Crystal, Symmetry, System, Functional, Remark, Result, measured
In₂AlGaP₂As₂, P1, "superlattice, 2/2 stacking", DFT (LDA), -, electron effective mass m* 0.07 mₑ, -
α-FeSO4, Cmcm, -, PBE+U, -, magnetization M 0.67 μ_B/atom, -
InGaS2, -, "sheet, two layers, turned 180°, S over Ga", HSE06+D3(BJ), doubtful, E_vac − E_VBM 6.18 eV, -
calcite-type manganese carbonate, -, -, DFT (LDA), not the ground state; doubtful: it includes the strain energy of another functional's geometry, formation energy -1.66 eV per atom, formation enthalpy = -895 kJ/mol (298 K)
MgCd₃Se₂S₂, P-42m, "superlattice, 2/2 stacking", HSE06@PBE, -, calculated VBM–CBM gap 1.99 eV, -
Ba₂AgAuBi₂, P-6m2, "superlattice, 1/1 stacking", RPBE, -, bulk modulus B0 34 GPa, -
BaSrZrSnO6, Pmm2, 2 + 2 superlattice, rigid-ion Morse (force field), -, "GH 96.50 GPa; modulus of elasticity (Hill average) 242.6 GPa; Poisson's ratio (Voigt–Reuss–Hill average) 0.257; longitudinal acoustic velocity (polycrystalline average) 6.888 km s⁻¹; speed of sound (shear waves, polycrystal) 3.938 km s⁻¹; Debye temperature from elastic constants 538.4 K", -
cubic cesium lead bromide, Pm-3m, -, DFT-r2SCAN, -, cell volume per atom 42.0 Å³ per atom, volume = 40.45 Å³/atom (diffraction)
ideal beta-cristobalite germania, -, -, DFT-HSE06, -, calculated VBM–CBM gap 4.56 eV, "GeO2 (rutile, P42/mnm): optical gap = 5.35 eV (direct-allowed transition)"
Fe₂CoPt, Pmmm, -, DFT-PBEsol, -, cell volume per atom 12.2 Å³ per atom, -
ordered Zr₀.₅Ti₀.₅Cl₄, P-1, "superlattice, 2/2 stacking", MACE-MPA-0+D3(BJ) (machine-learned potential), -, bulk modulus B0 14 GPa, -
platinum diselenide, -, "freestanding sheet, bilayer, one layer rotated by 180°, Se directly above Se", DFT (LDA), -, adhesion energy between the two layers 0.086 J/m², -